Calculated properties

1. monoclinic PtSnSe4 (space group P2/c, No. 13): HSE06+D3 calculated energy gap 0.89 eV
2. BiNbO4 (space group Pnna), no spin: HSE06 calculated energy gap 4.43 eV; vs lab value: BiNbO4 (Pnna): band gap 3.08 eV (powder, diffuse reflectance)
3. hexagonal RuIr2 (space group P63/mmc, No. 194): r2SCAN+rVV10 calculated energy gap 0.00 eV
4. rhombohedral RhIrSe3 (space group R32, No. 155): HSE06 calculated energy gap 0.64 eV
5. tetragonal CaPb4Se5 (space group I4/m, No. 87): r2SCAN+rVV10 calculated energy gap 1.25 eV
6. tetragonal Ba2HfSi2O8 (space group P4bm, No. 100): HSE06 calculated energy gap 6.04 eV
7. Ni6ZrO8 (space group Fm-3m): r2SCAN calculated energy gap 0.94 eV
8. PbFCl-type neodymium oxychloride: PBE0 (remark: 4f levels left out) calculated energy gap 6.88 eV; vs lab value: NdOCl (P4/nmm): band gap 4.57 eV (nanostructure)
9. cubic bismuth(III) oxide (space group I-43d, No. 220): r2SCAN calculated energy gap 3.15 eV; vs lab value: Bi2O3 (α): band gap 2.85 eV (indirect)
10. KMgAlP2 (space group P2/m): HSE06 calculated energy gap 2.09 eV
11. rhombohedral CuSc2AsS2 (space group R3m, No. 160): r2SCAN calculated energy gap 0.24 eV
12. orthorhombic lead sesquioxide (space group Pnma, No. 62): HSE06 calculated energy gap 2.30 eV
13. Sc7Ni2Ga (space group Cmc21): r2SCAN calculated energy gap 0.00 eV
14. NF3 (space group P-3): HSE06 calculated energy gap 9.01 eV
15. rhombohedral TlNdSe2 (space group R-3m, No. 166): HSE06 (remark: 4f levels left out) calculated energy gap 1.66 eV
16. orthorhombic LiYSnTe3 (space group Imm2, No. 44): HSE06 calculated energy gap 1.47 eV
17. LiCuTiO3 (space group R3c): DD-r2SCANH with spin-orbit coupling calculated energy gap 2.73 eV
18. orthorhombic TlYHgTe3 (space group Cmcm, No. 63): HSE06 calculated energy gap 1.68 eV
19. trigonal K4PtHf4O12 (space group P-3m1, No. 164): r2SCAN calculated energy gap 2.73 eV
20. tetragonal SrSnF4 (space group P4/nmm, No. 129): HSE06 calculated energy gap 4.52 eV
21. K2Sn2O3 (space group I213): HSE06 calculated energy gap 1.75 eV
22. MgScN2 (space group R-3m): r2SCAN calculated energy gap 0.00 eV
23. rhombohedral GaAl4P5 (space group R3m, No. 160): HSE06 calculated energy gap 2.20 eV
24. CsYMgS3 (space group Cmcm): HSE06 calculated energy gap 3.89 eV
25. orthorhombic Ra2SiO4 (space group Pnma, No. 62): DD-RSH-CAM with spin-orbit coupling calculated energy gap 7.40 eV
26. orthorhombic AgGaTeS (space group Pna21, No. 33): HSE06 calculated energy gap 1.85 eV
27. monoclinic silicon arsenide (space group C2/m, No. 12), NM calculation: r2SCAN+rVV10 calculated energy gap 1.59 eV
28. orthorhombic La2Si7C5N4F2 (space group Cmc21, No. 36): HSE06 calculated energy gap 2.90 eV
29. trigonal CsLi2Tl2ScF8 (space group P-3m1, No. 164): G0W0 with spin-orbit coupling calculated energy gap 7.92 eV
30. HfBeBC (space group P-3m1): r2SCAN calculated energy gap 0.00 eV
31. trigonal GaAlF6 (space group P312, No. 149): DD-r2SCANH with spin-orbit coupling calculated energy gap 12.59 eV
32. trigonal Ga4Sb3Se4 (space group P312, No. 149): r2SCAN+rVV10 calculated energy gap 0.69 eV